DFT results

crystal, symmetry, functional, theoretical band gap [eV], experiment
monoclinic BiK2Br6, No. 14, HSE06, 0.5, -
monoclinic HfCaNa2O4, No. 12, HSE06, 5.5, -
monoclinic MgP2N4, No. 7, HSE06, 6.2, -
trigonal NiB2S2, No. 156, PBE, 0.3, -
tetragonal Mn2OIBr, No. 107, r2SCAN, 1.8, -
O4N3H9S2, P1, r2SCAN+D4, 4.8, -
KCu5S4, P-4m2, PBEsol, 0.0, -
tetragonal VSbO4, No. 113, HSE06, 2.2, -
trigonal ZnBaOTe, No. 156, HSEsol, 2.9, -
cubic TaTl3S4, No. 217, an optimally tuned hybrid with spin-orbit coupling, 2.9, optical gap 2.6 eV (optical transmittance edge)
orthorhombic Al2SrS4, No. 43, HSE06, 4.3, -
cubic Pt3Zr3Sb4, No. 220, r2SCAN+rVV10, 0.9, -
orthorhombic Ca2SrSiH2, No. 62, DD-r2SCANH with spin-orbit coupling, 1.1, -
tetragonal ZnLi3H5, No. 140, r2SCAN, 3.6, -
hexagonal LaLiGe, No. 194, r2SCAN, 0.0, -
Li2CaC3, I4/mmm, r2SCAN+rVV10, 0.8, -
B2 CsF, -, r2SCAN0, 9.2, CsF (Fm-3m): band gap 10.0 eV
orthorhombic Cd2BaP2, No. 62, HSE06, 1.2, "Cd2BaP2 (P-3m1): band gap 1.46 eV (powder, photoluminescence)"
orthorhombic TcLiO4, No. 63, PBE, 3.1, -
orthorhombic Cd3Cs2S4, No. 72, r2SCAN, 2.5, -
Sc3Ni20B6, Fm-3m, r2SCAN, 0.0, -
tetragonal NbLi5O5, No. 82, r2SCANh, 4.7, -
CsTlHfO3, Cmcm, an optimally tuned hybrid with spin-orbit coupling, 4.8, -
Li3TaS4, P-43m, DD-r2SCANH with spin-orbit coupling, 5.8, -